First-principles data

When the lanthanum gadolinium tin oxide LaGd2SnO (P4/mmm, No. 123) is calculated with PBEsol (remark: not the ground state), the unit-cell edge length a is 4.789 Å, the c-axis lattice parameter is 4.979 Å, the D_calc is 8.553 g cm⁻³ and the ⟨d_NN⟩ is 2.612 Å. When the Sc-Ta-Ni-Ga compound ScTaNi4Ga2 (P-6m2, No. 187) is calculated with r2SCAN, the unit-cell edge length a is 4.015 Å, the c-axis lattice parameter is 7.890 Å, the D_calc is 9.048 g cm⁻³ and the ⟨d_NN⟩ is 2.462 Å. When the francium copper chloride Fr2CuCl5 (P4/mmm, No. 123) (biaxial ε_∥ = -1.5%, (001) plane) is calculated with r2SCAN, the unit-cell edge length a is 7.191 Å, the c-axis lattice parameter is 5.217 Å, the D_calc is 4.227 g cm⁻³, the ⟨d_NN⟩ is 2.648 Å, the shortest Cl–X distance (X in the first shell) is 2.277 Å and the maximum first-shell bond length around chlorine is 2.609 Å. We ran r²SCAN+D3(BJ) on the tin magnesium oxide Sn2MgO3 (Pmn21, No. 31) and found that its unit-cell edge length a is 3.324 Å, its b-axis length is 4.714 Å, its c-axis lattice parameter is 14.14 Å, its D_calc is 4.642 g cm⁻³ and its ⟨d_NN⟩ is 1.989 Å. When Ti2NbVSi4 (Pmmm) (-1.5% biaxial strain in the (010) plane) is calculated with r2SCAN, the unit-cell edge length a is 3.464 Å, the b-axis length is 4.448 Å, the c-axis lattice parameter is 7.353 Å, the D_calc is 5.158 g cm⁻³, the ⟨d_NN⟩ is 2.505 Å and the shortest Si–X distance (X in the first shell) is 2.481 Å. We ran r²SCAN+rVV10 on PbC2O4 (C2/c, No. 15) and found that its unit-cell edge length a is 10.46 Å, its b-axis length is 5.320 Å, its c-axis lattice parameter is 7.705 Å, its D_calc is 5.437 g cm⁻³, its ⟨d_NN⟩ is 1.428 Å and its conventional unit cell angle β is 122.8 degrees. When the Gd-Ni-Zn compound Gd2NiZn3 (Pmm2, No. 25) (uniaxial strain ∥ [010]: +1.5%) is calculated with PBEsol, the unit-cell edge length a is 3.451 Å, the b-axis length is 4.408 Å, the c-axis lattice parameter is 7.473 Å, the D_calc is 8.316 g cm⁻³, the ⟨d_NN⟩ is 2.634 Å and the shortest Ni–X distance (X in the first shell) is 2.495 Å. When the platinum germanide Pt3Ge (I4/mcm, No. 140) (external pressure of 9 GPa) is calculated with PBEsol, the unit-cell edge length a is 5.426 Å, the c-axis lattice parameter is 7.888 Å, the D_calc is 18.82 g cm⁻³ and the ⟨d_NN⟩ is 2.542 Å. When the Mo-Ru compound MoRu2 (C2/m, No. 12) is calculated with r2SCAN, the unit-cell edge length a is 9.967 Å, the b-axis length is 2.728 Å, the c-axis lattice parameter is 6.459 Å, the D_calc is 11.62 g cm⁻³, the ⟨d_NN⟩ is 2.627 Å and the conventional unit cell angle β is 104.0 degrees. When Zn3Sn4GeO8 (Pm) (at 3 GPa) is calculated with rev-vdW-DF2, the unit-cell edge length a is 6.111 Å, the b-axis length is 3.362 Å, the c-axis lattice parameter is 11.83 Å, the D_calc is 5.961 g cm⁻³, the ⟨d_NN⟩ is 2.034 Å and the first-shell ⟨d⟩ at the Zn site is 2.039 Å. When the Pd-Al-Sn compound Pd2AlSn (P21/c, No. 14) (uniaxial strain ∥ [001]: -2.4%) is calculated with r2SCAN, the unit-cell edge length a is 7.103 Å, the b-axis length is 6.677 Å, the c-axis lattice parameter is 5.828 Å, the D_calc is 8.616 g cm⁻³, the ⟨d_NN⟩ is 2.551 Å and the shortest Al–X distance (X in the first shell) is 2.505 Å. We ran HSE06 on the magnesium boride MgB4 (Pnma, No. 62) and found that its unit-cell edge length a is 5.450 Å, its b-axis length is 4.373 Å, its c-axis lattice parameter is 7.406 Å, its D_calc is 2.542 g cm⁻³, its ⟨d_NN⟩ is 1.832 Å and its shortest Mg–X distance (X in the first shell) is 2.362 Å. As measured, it has a = 5.464, b = 4.428, c = 7.472 Å (diffraction, on the paper's own axes) and a density of 2.495 g/cm³ (pycnometry).